carbon dioxide (CO2) in P4_2/mnm, No. 136 (starting from the P42/mnm structure) was studied in HSE06+D3 (remark: doubtful: two programs disagree under rVV10), where its V/N equals 15.1 Å³ per atom. Experimentally, CO2 (Pa-3) has a volume of 14.82 Å³/atom (150 K, diffraction). Within HSE06+D3(BJ), phosphorus (P) in Pa-3, No. 205 is found to have a V/N of 31.5 Å³ per atom. Experimentally, P (Cmce) has a volume of 19.03 Å³/atom (293 K, diffraction). TaNbAsSb in Cm was studied in PET-MAD-S 1.6 (machine-learned potential), where its V/N equals 19.3 Å³ per atom. Within DFT-PBEsol, Fe3Sn in P6_3/mmc, No. 194 is found to have a V/N of 13.2 Å³ per atom. In the lab, Fe3Sn (P63/mmc) shows a volume of 13.98 Å³/atom (diffraction).